Calculated properties

Q: What does HSE06 give for Pb2ZnGe2O7 (P-421m, no. 113)?
A: The calculated E_g is 3.55 eV.

Task: estimate the HSE06+BSE result for Rb2O8IBr (I-4m2, no. 119) (at 7.5 GPa).
Answer: binding energy E_bind of the lowest momentum-direct exciton 2.439 eV and lowest bright exciton energy 3.478 eV

Q: What does PBEsol+DMFT give for MgTaCo4Ga2 (P4/mmm, no. 123) (+0.75% uniaxial strain along [110])?
A: The calculated E_g is 0.00 eV.

Task: estimate the HSE06 result for NbIr2Co (P4/mmm, no. 123).
Answer: cell volume per atom 13.7 Å3/atom

Q: What does LDA give for ScAsS (P4/nmm)?
A: The calculated E_g is 0.00 eV.

Task: estimate the mBEEF result for Ba2CdPb7 (P-4m2, no. 115).
Answer: ΔE_f -0.39 eV per atom

Q: What does GFN1-xTB (tight binding) give for Sn3Ge12Si (P3m1, no. 156)?
A: The compression modulus is 66 GPa.

Task: estimate the GGA-PBEsol result for TiNi5 (C2/m).
Answer: ΔE_f -0.30 eV per atom

Q: What does HSE06 give for C14H14NiO16 (P-1, no. 2) (remark: doubtful)?
A: The reciprocal of the direction-averaged inverse hole effective mass is 4.594 m0.

Q: What does vdW-DF-cx give for MgZn3Se4 (P3m1)?
A: The reciprocal of the direction-averaged inverse hole effective mass is 0.314 m0.

Task: estimate the SevenNet-l3i5 (machine-learned potential) result for SrIn2As2 (R-3m, no. 166).
Answer: ΔE_f -0.63 eV per atom

Q: What does HSE06+D3(BJ) give for Sn2ZrS4Se2 (C2/m, no. 12)?
A: The calculated E_g is 1.02 eV.

Task: estimate the GGA-PBEsol result for Co6NiTa2V2 (P3m1, no. 156).
Answer: density of states N(E) averaged over approximately E_F ± 0.4 eV 0.928 states/eV per atom

Experiment gives MgTiO3 (R-3) a Debye temperature of 687 K (from elastic constants, from the density and sound velocities measured by Liebermann). Experiment gives MgTiO3 (ilmenite structure, R-3) a longitudinal speed of sound of 8.38 km/s (polycrystal) and a transverse speed of sound of 4.49 km/s (polycrystal).
Q: What does MACE-MPA-0 (machine-learned potential) give for orthorhombic perovskite MgTiO3 (Pnma)?
A: The polycrystalline shear modulus in the Voigt-Reuss-Hill approximation is 104.7 GPa, the aggregate Young's modulus Y (VRH) is 264.4 GPa, the Poisson's ratio ν_H in the Hill approximation is 0.263, the polycrystalline P-wave velocity is 9.092 km s⁻¹, the polycrystalline transverse sound velocity is 5.157 km s⁻¹ and the Debye temperature from elastic wave velocities is 788.7 K.

In the lab, unstrained SiC (3C, F-43m) shows an electronic permittivity of 6.38 (298 K) and a refractive index of 2.55. In the lab, unstrained SiC (α (4H or 6H)) shows a size of the birefringence of 0.043 (single crystal, at 589 nm).
Task: estimate the AM05 result for 3C-SiC (F-43m, no. 216) (+2% biaxial strain in the (111) plane, other dimensions held).
Answer: lowest optical-branch frequency at the BZ center (negative for an imaginary mode) 746.4 cm^-1, average high-frequency dielectric constant 7.163, zero-frequency electronic refractive index (directional average) 2.676 and refractive index difference n_e − n_o -0.030

Task: estimate the HISS result for V2Ni2Au (P4/mbm).
Answer: calculated E_g 0.00 eV

Task: estimate the rev-vdW-DF2 result for AuS2TaO7 (Cmcm, no. 63) (remark: doubtful).
Answer: reciprocal of the direction-averaged inverse hole effective mass 7.108 m0

Task: estimate the r²SCAN result for Ta6W5Al (Immm, no. 71).
Answer: cell volume per atom 16.8 Å3/atom

Task: estimate the GGA-PBEsol result for B11 TiAu (P4/nmm, no. 129) (-1.6% uniaxial strain along [001]).
Answer: density of states N(E) averaged over approximately E_F ± 0.2 eV 0.520 states/eV per atom, average Fermi velocity 3.953 10⁵ m/s, ΔE vs. the undeformed cell 1.689 meV/atom and uniaxial normal stress (compression negative) -2.197 GPa

Q: What does HSE06 give for Sn3S5Te (P3m1, no. 156) (remark: doubtful: it includes the strain energy of another functional's geometry)?
A: The ΔE_f is -0.30 eV per atom.

Task: estimate the GGA-PBEsol result for Al6Si5 (R-3c) (+1% uniaxial strain along [0001]).
Answer: cell volume per atom 19.1 Å3/atom

Q: What does r2SCAN+rVV10 give for C6H14F2N2O10Sn2 (P-1, no. 2) (remark: doubtful)?
A: The electron effective mass is 3.21 m0.

Task: estimate the r²SCAN result for LaSn (Pm-3m, no. 221).
Answer: cell volume per atom 31.4 Å3/atom

Q: What does r²SCAN give for La6CuAuAl6Si4 (P-62m, no. 189) (+4.5% biaxial strain in the (0001) plane)?
A: The density of states N(E) averaged over approximately E_F ± 0.4 eV is 0.464 states/eV per atom, the ΔE vs. the undeformed cell is 28.57 meV/atom and the half-trace of the in-plane stress tensor (compression negative) is 4.131 GPa.